Simulation summary

DFT-r2SCAN gives Pb<sub>7</sub>S<sub>5</sub>Se<sub>2</sub> (No. 166) (at 2 GPa) a computed direct gap E<sub>g</sub>,dir of 0.542 eV.

TASK gives ScPS<sub>2</sub>Se<sub>2</sub> (No. 1) a computed direct gap E<sub>g</sub>,dir of 1.652 eV.

TM gives Pb5S2SeTe2 (I4mm) a volume of 30.1 Å³/atom.

DFT (LDA) gives MgHgS<sub>2</sub> (No. 15) a computed direct gap E<sub>g</sub>,dir of 1.565 eV.

DFT-HSE06 gives Zr<sub>3</sub>TiS<sub>8</sub> (No. 65) an enthalpy of formation of -1.51 eV per atom.

BEEF-vdW gives LuAu<sub>2</sub> (No. 191) a density of states within about 0.4 eV of the Fermi energy of 0.574 states/eV per atom.

DFT (LDA) predicts that Ti<sub>4</sub>Rh<sub>4</sub>Bi<sub>3</sub>As (No. 215) has a computed VBM–CBM gap of 0.72 eV.

OFR2 gives HgAsP (No. 160) a volume of 24.9 Å³/atom.

DFT-HSE06 predicts that TaCoNi<sub>2</sub> (No. 123) has a bulk modulus B of 255 GPa.

optPBE-vdW gives ScTaBi (No. 139) a volume of 22.6 Å³/atom.

LMBJ gives CaBi<sub>2</sub>SnO<sub>6</sub> (No. 146) an electron effective mass of 0.95 m_0.

PET-OMat-S (machine-learned potential) gives Mg<sub>4</sub>Pd<sub>3</sub>Cu (No. 166) a volume of 16.1 Å³/atom.

PET-MAD-S 1.6 (machine-learned potential) predicts that Hf<sub>10</sub>Si<sub>6</sub>C (No. 162) has a G<sub>VRH</sub> of 92.09 GPa, a Young's modulus (Voigt–Reuss–Hill average) of 225.2 GPa, a C11 of 286.7 GPa, a C12 of 80.93 GPa, a C13 of 67.99 GPa and a C33 of 223.0 GPa.

M06-HF gives NaHSe (No. 40) a computed VBM–CBM gap of 8.18 eV.

optPBE-vdW predicts that AuAlTe<sub>2</sub> (No. 122) has a volume of 31.3 Å³/atom.

DFT-r2SCAN predicts that La<sub>2</sub>NiSnO<sub>6</sub> (No. 123) (at 3 GPa) has a volume of 12.6 Å³/atom.

DFT (LDA) gives RuCuAl<sub>4</sub> (No. 123) (+0.75% biaxial strain in the (001) plane) a volume of 16.0 Å³/atom.

GFN1-xTB (tight binding) gives MoS<sub>2</sub> (No. 187) (at 2 GPa) (remark: doubtful: it relaxed to a cell whose proportions differ from the given one's by over 8%) a volume of 17.7 Å³/atom. Experimentally, MoS2 (R3m) at ambient pressure has a volume of 17.61 Å³/atom (diffraction).

AK13 predicts that AlGa<sub>4</sub>NP<sub>4</sub> (No. 1) (-2.4% biaxial strain in the (001) plane) has a harmonic mean of the directional hole effective masses of 0.453 m_0.

DFT-r2SCAN gives Zn<sub>4</sub>SSePo<sub>2</sub> (No. 121) (+3% uniaxial strain along [110]) a computed VBM–CBM gap of 0.48 eV.

PET-MAD-S 1.6 (machine-learned potential) predicts that Ti<sub>3</sub>VC<sub>3</sub>N (No. 160) has a volume of 9.7 Å³/atom.

DFT (LDA) gives Ti<sub>2</sub>NbSb (No. 40) a density of states within about 0.2 eV of the Fermi energy of 1.469 states/eV per atom.

optB86b-vdW gives CaBiSeS (No. 160) a volume of 26.1 Å³/atom.

DFT-HSE06 predicts that Na<sub>2</sub>PbSiSe<sub>4</sub> (No. 121) has a computed direct gap E<sub>g</sub>,dir of 2.315 eV and a 50th-percentile optical transition energy of 5.637 eV.

MACE-MPA-0 (machine-learned potential) gives RbNa<sub>2</sub>Bi (No. 59) an enthalpy of formation of -0.37 eV per atom.

DFT-HSE06 gives Zr<sub>2</sub>GeC MAX phase (No. 194) a volume of 16.4 Å³/atom.

DFT-PBEsol gives Ba<sub>2</sub>NiPtRu<sub>2</sub>Ge<sub>4</sub> (No. 115) (+2.25% biaxial strain in the (001) plane, other dimensions held) a computed VBM–CBM gap of 0.00 eV.

DFT-PBEsol gives MoRu<sub>3</sub>Ni<sub>2</sub> (No. 38) (-1% uniaxial strain along [100]) a volume of 12.7 Å³/atom.

SCAN+rVV10 predicts that Fe<sub>5</sub>Pt<sub>2</sub>PdNi<sub>2</sub> (No. 123) has a density of states within about 0.2 eV of the Fermi energy of 0.614 states/eV per atom, a spin polarisation in the vicinity of the Fermi level of -53.84 % and a highest spin magnetic moment among all atomic sites of 3.142 μ_B.

r2SCAN+D3(BJ) predicts that AgGaSTe (No. 160) (remark: doubtful) has a computed direct gap E<sub>g</sub>,dir of 0.800 eV.

SOGGA gives BaSrAu<sub>3</sub> (No. 38) (at 4 GPa) a volume of 25.4 Å³/atom.

rVV10 gives UAsSe (No. 129) a computed VBM–CBM gap of 0.00 eV. As measured, it has a band gap of 0 eV (PbFCl type, metallic, no gap).